PbTi2O5 (Pmmn) (at 6 GPa) was studied in DFT (PBEsol), where its average volume per atom equals 11.4 Å3/atom.
WSO2 (Cmmm) was studied in DFT (r2SCAN), where its average distance from S to its 2 nearest neighbors equals 2.287 Å.
Within rVV10, beta-oxalic acid (C2H2O4) (at a pressure of 1 GPa) (remark: without LO-TO splitting) is found to have a highest Γ-point phonon frequency of 2783 cm-1.
In experiments on unstrained V2O5 (Pmmn), the smallest direct gap is 2.3 eV (powder, diffuse reflectance). Within hybrid DFT (HSE06), B-vanadia (under biaxial strain of +4.5% in the (010) plane) is found to have a computed minimum direct band gap of 2.856 eV.
Within mBJ, IrN2 (P21/c) (+1.5% uniaxial strain along [100], other dimensions held) is found to have a computed band-gap energy of 0.71 eV.
NiRu3Ti2 (R-3m) was studied in DFT (PBEsol), where its frequency of the lowest Γ-point optical mode (negative values denote imaginary frequencies) equals -84.86 cm-1.
Within MACE-MPA-0+D3(BJ) (machine-learned potential), GaScZnSe3Te (P1) is found to have a formation energy per atom of -0.79 eV/atom.
Within DFT (r2SCAN), AgTi3 (Pm-3n) (under biaxial strain of -2% in the (001) plane) (remark: without LO-TO splitting) is found to have a highest Γ-point phonon frequency of 311 cm-1.
Within optB86b-vdW, Pb3CdSnTe5 (R3m) is found to have a computed minimum direct band gap of 0.539 eV.
HfTiCrN3 (Imm2) was studied in DFT-LDA, where its net spin moment equals 0.33 μB/atom.
tantalum phosphide (P-62m) was studied in hybrid DFT (HSE06), where its average volume per atom equals 17.7 Å3/atom.
Within DFT (r2SCAN), Ag2TeI4 (I4/m) (under biaxial strain of -0.8% in the (100) plane) is found to have an average volume per atom of 36.9 Å3/atom.